Calculated properties

r2SCAN gives orthorhombic YMnPt in Pnma, no. 62 (no spin) a calculated energy band gap of 0.0 eV. r2SCAN predicts that Na2InAlTe4 in I-4 has a bulk modulus B of 22 GPa. PBE predicts that orthorhombic Ti<sub>3</sub>Rh<sub>5</sub> in Pbam, no. 55 has a volume per atom of 15 Å^3/atom. In experiments on it, the volume is 14.24 Å³/atom (diffraction). r2SCAN gives trigonal CdInAsS in P3m1, no. 156 a ΔH<sub>f</sub> of -0.6 eV atom⁻¹.